Computed values

Task: estimate the PBEsol result for cubic cobalt(II,III) oxide (remark: not the ground state).
Answer: V/N 9.1 Å³/atom
Measurements on it find a volume of 9.43 Å³/atom (296 K, diffraction).